Simulation summary

compound  symmetry  system  theory  remark  volume [Å³ per atom]  experiment
B2 ZnLa  -  -  PET-OMat-S (machine-learned potential)  -  26.6  volume 26.37 Å³/atom (diffraction)
MgTi2O5 (magnesium dititanate)  Pmmn  -  rigid-ion Morse (force field)  doubtful: it relaxed to a cell whose proportions differ from the given one's by over 8%  11.8  MgTi2O5 (Cmcm): volume 11.37 Å³/atom (diffraction)
NbPt3S6Se2  P2/m  at 4 GPa  PBE+D3(BJ)  -  17.4  -
TiTaSiGe  Pmmm  +2% uniaxial strain along [100]  DFT-PBE  -  16.1  -
La5Sb3  P63/mcm  -  DFT-r2SCAN  -  33.2  -
fluorite-type PtGa2  Fm-3m  -0.8% isotropic strain within the (001) plane  SevenNet-0 (machine-learned potential)  -  18.0  unstrained PtGa2 (Fm-3m): volume 17.21 Å³/atom (diffraction)
MgO (magnesium oxide)  P63mc  -  rigid-ion Morse (force field)  -  12.1  MgO (Fm-3m): volume 9.34 Å³/atom (diffraction)
Al4PAs2Sb  Aem2  -  GFN1-xTB (tight binding)  -  22.3  -
RuO4 (ruthenium tetroxide)  C2/c  -  r2SCAN+rVV10  -  14.2  -
FePtNi6  Pmm2  -1% biaxial strain in the (001) plane  EAM (force field)  -  11.0  -
TaNbO5  Pmm2  -3% strain applied along the [001] axis  DFT-PBE  -  13.9  -
β-silicon nitride  -  initial space group P63/m  GFN1-xTB (tight binding)  -  11.3  volume 10.39 Å³/atom (150 K, diffraction)
orthorhombic tridymite (silica)  C2221  +1% isotropic strain within the (001) plane  DFT-r2SCAN  -  15.1  unstrained SiO2 (C2221): volume 15.08 Å³/atom (diffraction)
PbSi2  C2/m  +1.6% isotropic strain within the (001) plane  DFT-PBE  -  27.1  -
Na6GeS  P-6m2  external pressure of 1 GPa  DFT-PBE  -  24.8  -
Mg3HgZn2O6  Cm  -  DFT-PBEsol  -  12.7  -
HfNbO4  P-4m2  -4.5% strain applied along the [100] axis  DFT-PBEsol  -  10.4  -
LaYPt4Ga4  P4mm  -2% isotropic strain within the (001) plane  PET-OMat-S (machine-learned potential)  -  19.0  -
Zn2InAl3O8  Cm  -1.5% isotropic strain within the (010) plane  SevenNet-0 (machine-learned potential)  -  10.7  -
Zr2TiN3  Immm  -  DFT-PBE  -  11.4  -
TaNb7N8  Pmm2  +3% uniaxial strain along [010]  CHGNet 0.3.0 (machine-learned potential)  -  10.9  -
MgZnGeO4  Imma  -1% strain applied along the [100] axis  DFT-PBEsol  -  10.5  -
In2GaPAs2  Cm  -  DFT-PBEsol  -  25.3  -
SrAl2PbO6  P4/mmm  -  DFT-PBE  -  11.2  -